Calculated properties

* monoclinic GaAlO3: HSE06 calculated smallest direct band-gap energy Eg,dir 5.20 eV [experimental value: GaAlO3 (alloy, R-3c): band gap 6.45 eV (film, XPS energy-loss onset)]